{"compound": "MnCo3", "space_group": "P4/mmm", "system": "(001) biaxial strain, ε = -2%", "method": "r²SCAN+rVV10", "magnetic moment per atom [Bohr magnetons per atom]": 2.21, "experimental value": "unstrained Co0.75Mn0.25 (alloy, Fm-3m): saturation moment per atom = 0.5 μB (magnetisation)"}
{"compound": "HZO (HfZrO4)", "space_group": "P2_1/c", "method": "DFT (PBEsol)", "remark": "doubtful: it includes the strain energy of another functional's geometry", "relative energy vs. the P4/mmm polymorph [meV/atom]": 7.18}
{"compound": "Hf5Zr2C7", "space_group": "C2/m", "method": "PET-OMAD-S (machine-learned potential)", "heat of formation [eV per atom]": -0.99}
{"compound": "FeSi-type ruthenium monosilicide", "space_group": "P2_13", "method": "DFT-LDA", "atomic volume [Å³/atom]": 12.8}
{"compound": "HfTa2NbC4", "space_group": "P2/m", "method": "DFT (PBEsol)", "DOS within ~0.2 eV of EF [states/eV per atom]": 0.314}
{"compound": "InSn", "space_group": "Cmme", "method": "PET-MAD-S 1.6 (machine-learned potential)", "atomic volume [Å³/atom]": 26.7}
{"compound": "Al3PAs2", "space_group": "Imm2", "system": "uniaxial strain ∥ [010]: -1%", "method": "PBEsol+SOC", "theoretical minimum direct energy gap [eV]": 1.476}
{"compound": "TiTaFe2", "space_group": "Fm-3m", "method": "EAM (force field)", "Hill shear modulus [GPa]": 56.21, "Hill-averaged Young's modulus [GPa]": 151.6, "C11 [GPa]": 201.6, "C12 [GPa]": 149.0, "C44 [GPa]": 92.93, "Poisson's ratio (Hill)": 0.348}
{"compound": "Ga3PAs2", "space_group": "Cm", "system": "uniaxial strain ∥ [010]: -2%", "method": "MACE-MPA-0 (machine-learned potential)", "remark": "without LO-TO splitting", "highest Γ-point phonon frequency [cm-1]": 341}
{"compound": "LaLuAl2O6", "space_group": "I-42m", "system": "uniaxial strain ∥ [110]: -1%", "method": "DFT (PBEsol)", "effective mass of electrons [m0]": 0.72}
{"compound": "NbW3Se8", "space_group": "Pmm2", "method": "GFN1-xTB (tight binding)", "DOS within ~0.4 eV of EF [states/eV per atom]": 0.304, "Hill shear modulus [GPa]": 32.74, "Hill-averaged Young's modulus [GPa]": 81.58, "Poisson's ratio (Hill)": 0.246}
{"compound": "VSnS4", "space_group": "P3m1", "system": "(0001) biaxial strain, ε = -0.75%", "method": "HSE06 hybrid DFT", "magnetic moment per atom [Bohr magnetons per atom]": 0.17}